Simulation summary

Task: estimate the r²SCAN+rVV10 with HSE06 band edges + a hydrogenic model with r²SCAN's band mass result for a Zn interstitial (Znᵢ) in CdI2-type hafnium(IV) sulfide (remark: a lower state may be missing).
Answer: transition level above valence band (+2/+1) 1.76 eV, transition level below conduction band (+2/+1) 0.10 eV, transition level above valence band (+1/0) 1.83 eV and transition level below conduction band (+1/0) 0.02 eV

Q: What does HSE give for a near-interface dangling-bond defect on a C atom bonded to three Si atoms, in SiO₂ on the polar (0001)/(000-1) surfaces of 4H-SiC (0.8 Å into the 4H-SiC from interface 2, the C face, (000-1), of 4H-SiC against SiO2, total charge 0, reaction: C-H + H2O → C-OH + H2) (remark: one path at one site in one model; an end point may not be fully relaxed; not checked against measurements)?
A: The energy of the initial state relative to the neutral passivated site alone and H2O in the gas is 1.14 eV.

Task: estimate the ωB97M-V//PBE0-D3(BJ) result for the gas-phase reaction AlMe2Cl + H2O → AlMeCl(OH) + CH4 (remark: not checked against measurements).
Answer: reaction enthalpy at 298 K -137.1 kJ/mol, Gibbs energy of reaction at 298 K and 1 bar -132 kJ/mol, Gibbs energy of reaction at 500 K and 1 bar -129 kJ/mol and Gibbs energy of reaction at 700 K and 1 bar -126 kJ/mol

Q: What does r²SCAN give for a Se-on-Si substitution (Se_{Si}) in zinc-blende SiGe (an ordered alloy, net spin 1 μB at charge +1 and 0 μB at charge 0) (remark: such barriers missed their lab check, and real ones can be far lower)?
A: The Marcus capture barrier (electron capture at charge +1) is 0.61 eV and the classical capture barrier from the configuration-coordinate curves (hole capture at charge 0) is 2.46 eV.

Measurements on SrNi4Sn2 (I4/mcm) find a = 7.892, c = 7.748 Å (cell quoted from ICSD entry 418131).
Q: What does r²SCAN give for tetragonal SrNi₄Sn₂ [I4/mcm, tetragonal]?
A: The lattice constant a is 7.836 Å and the lattice constant c is 7.726 Å.

Q: What does CCSD(T)//ωB97X-D3(BJ) give for the gas-phase dissociative ionization e⁻ + Hf(NMe2) → Hf + NMe2⁺ + 2 e⁻ (remark: not checked against measurements; an atom's spin-orbit lowering may be too small; a ground state's spin is unsure; the ion is taken intact, though it has a lower isomer)?
A: The thermochemical threshold energy at 0 K is 12.96 eV.

Q: What does r²SCAN give for a Zn atom (bonded to 5 O; 3.90 Å from the defect) at an O vacancy holding one H (charge -1; as H on metal; the missing O was bonded to 1 Ga and 3 Zn; nearest metals Zn at 2.0 Å, Ga at 2.2 Å, Zn at 2.5 Å, Zn at 2.5 Å and Zn at 2.7 Å) in a-InGaZnO₄ (low density, 5.53 g/cc) (remark: such values missed their lab check; a learned potential made the glass; it may ionize in a larger cell; metals trap two of the electrons, and in HSE06 such forms are almost never as stable as charge +1)?
A: The quadrupole coupling C_Q of ⁶⁷Zn is -27.1 MHz and the field-gradient asymmetry η is 0.70.

Task: estimate the r²SCAN ΔSCF on r²SCAN+rVV10 geometries result for a Cl atom (bonded to Ta, and to Al of the surface; Cl-Ta 2.72 Å, Cl-surface Al 2.31 Å) of intact adsorbed TaCl5 on amorphous Al₂O₃ with a surface fluorine density of 7.2 nm⁻² (coverage 0.90 per nm²) (remark: not checked against measurements; one small patch, and a learned potential made the glass; the surface is metastable, as it has a lower form; a bond of the surface opens).
Answer: core-level Cl 2p3/2 binding-energy shift (relative to Cl bonded to Ta in gaseous TaCl5, 2.32 Å from its heavy neighbour) -0.20 eV, initial-state part of the Cl 2p3/2 shift (relative to Cl bonded to Ta in gaseous TaCl5, 2.32 Å from its heavy neighbour) 0.45 eV and final-state (screening) part of the Cl 2p3/2 shift (relative to Cl bonded to Ta in gaseous TaCl5, 2.32 Å from its heavy neighbour) -0.65 eV